[HSE06 hybrid DFT] Bi2SrBaS5 (space group No. 8), [100], [010] shear strain component = +1.2%: theoretical minimum direct energy gap = 2.060 eV
[HSE06 hybrid DFT] GeO2 (space group No. 205): theoretical minimum direct energy gap = 3.194 eV; vs experiment: GeO2 (rutile, P42/mnm): optical gap = 5.35 eV (direct-allowed transition)
[HSEsol] InGaP2 (space group Pmc21): theoretical minimum direct energy gap = 1.735 eV; vs experiment: InGaP2 (alloy, F-43m): band gap = 1.9 eV (295 K)
[HSE06 hybrid DFT] Ga2Al2ScN5 (space group No. 160): theoretical minimum direct energy gap = 3.776 eV
[HSE06 hybrid DFT] B2Al4Sb5As (space group No. 156): theoretical minimum direct energy gap = 0.408 eV, harmonic mean of the directional hole effective masses = 0.196 mₑ, modulus of rigidity (Hill average) = 42.43 GPa, Young's modulus (Voigt–Reuss–Hill average) = 105.3 GPa, single-crystal elastic constant C11 = 123.5 GPa, single-crystal elastic constant C12 = 34.02 GPa
[GGA-PBEsol] TlSbF6 (space group C2/m), +0.5% biaxial strain in the (001) plane: theoretical minimum direct energy gap = 4.382 eV
[DFT-LDA] CsKYInCl6 (space group R3): theoretical minimum direct energy gap = 3.336 eV
[HSE06 hybrid DFT] ZnCdSi2P4 (space group No. 82): theoretical minimum direct energy gap = 2.151 eV
[WC] half-Heusler SnAuSc, at p = 8 GPa: theoretical minimum direct energy gap = 1.508 eV
[HSE06 hybrid DFT] GaMg2AgO4 (space group No. 121), [001], [100] shear strain component = +3.38%: theoretical minimum direct energy gap = 2.916 eV, E(ε) − E(0) = 2.699 meV per atom, shear stress component = 2.024 GPa
[HSE06 hybrid DFT] Ti2Sr3GeO9 (space group No. 164), at the lattice parameters of Sr3Ti2SnO9: theoretical minimum direct energy gap = 3.884 eV
[HSE06 hybrid DFT] Cd4SSe2Te (space group No. 156): theoretical minimum direct energy gap = 0.885 eV
[HSE06 hybrid DFT] AlGaBeSe4 (space group No. 82): theoretical minimum direct energy gap = 2.784 eV, harmonic mean of the directional hole effective masses = 0.437 mₑ
[HSE06 hybrid DFT] AgHg2BS4 (space group I-4): theoretical minimum direct energy gap = 1.311 eV
[HSE06 hybrid DFT] InNaTe2 (space group No. 115): theoretical minimum direct energy gap = 1.463 eV
[DFT-LDA] Bi3YO4Se2 (space group No. 38): theoretical minimum direct energy gap = 1.790 eV
[QSGW] GaLiSeS (space group No. 24), -1.5% (001) biaxial strain: theoretical minimum direct energy gap = 4.772 eV
[optB86b-vdW] Ca2ZnO3 (space group P21/m): theoretical minimum direct energy gap = 3.372 eV
[LDA (VWN)] AlYF6 (space group No. 225): theoretical minimum direct energy gap = 7.136 eV
[EV93] Y3TaO7 (space group C2221): theoretical minimum direct energy gap = 4.095 eV
[GGA-PBEsol] Ag4KCsRb2S4 (space group No. 12): theoretical minimum direct energy gap = 0.313 eV
[r2SCAN meta-GGA] BiZn2ScO6 (space group No. 146): theoretical minimum direct energy gap = 1.792 eV
[GGA-PBEsol] AlInTe3 (space group No. 11): theoretical minimum direct energy gap = 0.580 eV
[RS-DDH] vacancy-ordered double perovskite SnCs2Br6 (space group No. 225): theoretical minimum direct energy gap = 3.490 eV
[HSE12s] wolframite-type ScTaO4 (space group P2/c): theoretical minimum direct energy gap = 6.202 eV
[DD-r2SCANH+SOC] MgGa2GeN4 (space group I-42m), on the lattice of MgGa2SnN4: theoretical minimum direct energy gap = 3.202 eV
[evGW0@r2SCAN] Cs3PS3 (space group R3m): theoretical minimum direct energy gap = 4.411 eV
[GW (G₀W₀@HSE06)] B4CO4 (space group I-4): theoretical minimum direct energy gap = 8.595 eV
[DD-RSH-CAM] Al3PAsSb (space group No. 20), at p = 4.5 GPa: theoretical minimum direct energy gap = 1.751 eV
[SCAN] SnCaAu2Se2Te2 (space group No. 5) (remark: doubtful: the cells may differ in a second way, such as a distortion that only some of them made, so their differences needn't come from the stated change): theoretical minimum direct energy gap = 1.732 eV
[HSE06+D3] GeCl4 (space group No. 121): theoretical minimum direct energy gap = 6.069 eV
[HISS] SnZnCu2Se4 (space group No. 121): theoretical minimum direct energy gap = 1.010 eV; vs experiment: SnZnCu2Se4 (I-4): band gap = 1.0 eV (direct)